Computed values

Calculations on CrSn2 (space group P6222) with PBEsol yield a net magnetization of 0.81 μB per atom.
Calculations on a sheet of CuScAsCl (space group R3m) (2 layers) with HSE06 yield a net magnetization of 0.16 μB per atom.
With PBEsol, we obtain for a (11-20) film of NbN (about 7 Å thick, with V for the outermost Nb) a net magnetization of 0.31 μB per atom.
With PBE, we obtain for a (110)-oriented full-Heusler MnNi2Ge surface (thickness t = 8.2 Å) a net magnetization of 1.09 μB per atom.
With LDA, we obtain for a (001)-oriented RuCoGeSi surface (space group P21) (thickness t = 14.1 Å) a net magnetization of 0.12 μB per atom.
Calculations on a (110)-oriented Mn2NiZn surface (space group P4/mmm) (thickness t = 8.2 Å) with PBEsol yield a net magnetization of 1.96 μB per atom.
With PBE, we obtain for a (10-10) slab of CV2 (approx. thickness 10 Å, Nb instead of the outermost V) a net magnetization of 0.00 μB per atom.
Calculations on the (010) surface of CrSb2 (space group Pnnm) (6.9 Å film) with PBE (remark: not the ground state) yield a net magnetization of 1.15 μB per atom.
With PW91, we obtain for LiFe6Si2Ge2 (space group R3m) a net magnetization of 0.81 μB per atom.
Calculations on a (001)-oriented FeSi-type MnSi surface (thickness t = 4.5 Å) with PBE yield a net magnetization of 1.12 μB per atom.
Calculations on L12 NiPd3 with PBEsol yield a net magnetization of 0.33 μB per atom.
Calculations on bcc Fe (space group Im-3m) with WC yield a net magnetization of 2.10 μB per atom. Experiment gives it a saturation moment per atom of 2.22 μB (from saturation magnetisation).
With PBEsol, we obtain for the (001) surface of Mn2Fe3 (space group C2/m) (8.8 Å film) a net magnetization of 2.05 μB per atom.
Calculations on a (11-20)-oriented PtCoO2 surface (space group R-3m) (thickness t = 4.2 Å) with r2SCAN yield a net magnetization of 0.29 μB per atom.
Calculations on NiFe (space group C2/m) with PBE yield a net magnetization of 1.63 μB per atom. Experimentally, Fe0.5Ni0.5 (alloy, Fm-3m) has a saturation moment per atom of 1.65 μB (magnetisation).
Calculations on the (100) surface of PbFCl-type PrOCl (space group P4/nmm) (4.0 Å film) with PBE yield a net magnetization of 0.67 μB per atom.
With PBE, we obtain for a (110)-oriented zincblende GdO surface (thickness t = 7.6 Å) (remark: not the ground state) a net magnetization of 3.50 μB per atom.
With AM05, we obtain for a (110) slab of MnCoPtNi (~8 Å thick, indexed on the ordered crystal's axes) a net magnetization of 1.56 μB per atom.
Calculations on 2H-BaMnO3 (space group P63/mmc) with PBE+U (remark: not the ground state) yield a net magnetization of 0.60 μB per atom.
Calculations on a (110)-oriented MnCoPd2 surface (space group Pmmm) (thickness t = 8.9 Å) with revPBE yield a net magnetization of 1.63 μB per atom.
With PBEsol, we obtain for a (0001)-oriented Mn3Sn surface (space group P63/mmc) (thickness t = 4.2 Å) (remark: doubtful) a net magnetization of 2.08 μB per atom.
Calculations on a (001)-oriented FeCrSi2 surface (space group P21) (thickness t = 9.0 Å) with PBEsol yield a net magnetization of 0.52 μB per atom.
With r2SCAN, we obtain for B2 TiCo a net magnetization of 0.43 μB per atom.
Calculations on GdN (space group Fm-3m) with HSE06+D3(BJ) yield a net magnetization of 3.50 μB per atom. Experiment gives it a saturation moment per atom of 3.5 μB.